r2SCAN+rVV10 with independent particles and HSE06's gap, at long wavelengths predicts that Cs<sub>2</sub>LiCoCl<sub>6</sub> (P-3m1) (gap: HSE06, wavelength: 589, thickness: 500) has a static refractive index in the independent-particle approximation of 1.80 and a long-wavelength birefringence in the independent-particle approximation of 0.000.
r2SCAN with independent particles and HSE06's gap, at long wavelengths predicts that Li<sub>2</sub>WO<sub>4</sub> (Fd-3m) (gap: HSE06, wavelength: 589, thickness: 500) has a static refractive index in the independent-particle approximation of 1.92 and a long-wavelength birefringence in the independent-particle approximation of 0.000. Measurements on Li2WO4 (R-3) find a refractive index of 1.658 (powder, at 589 nm, in the basal plane, grain immersion).
r2SCAN with independent particles and HSE06's gap, at long wavelengths gives Ba<sub>2</sub>LuNbO<sub>6</sub> (C2/m) (gap: HSE06, wavelength: 589, thickness: 500) a static refractive index in the independent-particle approximation of 2.08 and a long-wavelength birefringence in the independent-particle approximation of 0.001.
r2SCAN+rVV10 with independent particles and HSE06's gap, at long wavelengths gives Rb2NaLiTe2 (P-4m2) (gap: HSE06, wavelength: 589, thickness: 500) a static refractive index in the independent-particle approximation of 2.06 and a long-wavelength birefringence in the independent-particle approximation of 0.012.
r2SCAN with independent particles and HSE06's gap, at long wavelengths predicts that Lu4BiO4Br (Imma) (gap: HSE06, wavelength: 589, thickness: 500) has a static refractive index in the independent-particle approximation of 2.69 and a long-wavelength birefringence in the independent-particle approximation of 0.434.
r2SCAN+rVV10 with independent particles and HSE06's gap, at long wavelengths predicts that spinel Lu<sub>2</sub>CdSe<sub>4</sub> (gap: HSE06, wavelength: 589, thickness: 500) has a static refractive index in the independent-particle approximation of 2.53 and a long-wavelength birefringence in the independent-particle approximation of 0.000.
r2SCAN with independent particles and HSE06's gap, at long wavelengths predicts that Rb2NaMoF6 (Fm-3m) (gap: HSE06, wavelength: 589, thickness: 500) has a static refractive index in the independent-particle approximation of 1.50 and a long-wavelength birefringence in the independent-particle approximation of 0.000.
r2SCAN+rVV10 with independent particles and HSE06's gap, at long wavelengths gives CsLu3As2Se2 (R-3m) (gap: HSE06, wavelength: 800, thickness: 500) a static refractive index in the independent-particle approximation of 2.97 and a long-wavelength birefringence in the independent-particle approximation of 0.135.
r2SCAN with independent particles and HSE06's gap, at long wavelengths gives natisite-type Li<sub>2</sub>TiSiO<sub>5</sub> (gap: HSE06, wavelength: 589, thickness: 500) a static refractive index in the independent-particle approximation of 1.80 and a long-wavelength birefringence in the independent-particle approximation of 0.086.
r2SCAN with independent particles and HSE06's gap, at long wavelengths predicts that K<sub>2</sub>SnGe<sub>2</sub>O<sub>7</sub> (C2/c) (gap: HSE06, wavelength: 589, thickness: 500) has a static refractive index in the independent-particle approximation of 1.74 and a long-wavelength birefringence in the independent-particle approximation of 0.029.
r2SCAN with independent particles and HSE06's gap, at long wavelengths gives ordered InSb<sub>0.25</sub>P<sub>0.75</sub> (P-4m2) (gap: HSE06, wavelength: 589, thickness: 500) a static refractive index in the independent-particle approximation of 3.32 and a long-wavelength birefringence in the independent-particle approximation of 0.054.
r2SCAN with independent particles and HSE06's gap, at long wavelengths predicts that ordered Sr<sub>1.5</sub>Ca<sub>1.5</sub>P<sub>2</sub> (P3m1) (gap: HSE06, wavelength: 589, thickness: 500) has a static refractive index in the independent-particle approximation of 2.46 and a long-wavelength birefringence in the independent-particle approximation of 0.041.
r2SCAN+rVV10 with independent particles and HSE06's gap, at long wavelengths gives Ba<sub>2</sub>NH (R-3m) (gap: HSE06, wavelength: 589, thickness: 500) a static refractive index in the independent-particle approximation of 2.40 and a long-wavelength birefringence in the independent-particle approximation of 0.000.
r2SCAN+rVV10 with independent particles and HSE06's gap, at long wavelengths gives orthorhombic Sb<sub>2</sub>Se<sub>3</sub> (gap: HSE06, wavelength: 589, thickness: 500) a static refractive index in the independent-particle approximation of 3.89 and a long-wavelength birefringence in the independent-particle approximation of 0.683. In the lab, it shows a refractive index of 4.05 (at 1550 nm, crystalline state, ellipsometry).
r2SCAN with independent particles and HSE06's gap, at long wavelengths gives Rb<sub>2</sub>CaH<sub>4</sub> (I4/mmm) (gap: HSE06, wavelength: 589, thickness: 500) a static refractive index in the independent-particle approximation of 1.64 and a long-wavelength birefringence in the independent-particle approximation of 0.002.
r2SCAN with independent particles and HSE06's gap, at long wavelengths predicts that PdCs<sub>2</sub>I<sub>6</sub> (Fm-3m, No. 225) (gap: HSE06, wavelength: 589, thickness: 500) has a static refractive index in the independent-particle approximation of 2.62 and a long-wavelength birefringence in the independent-particle approximation of 0.000.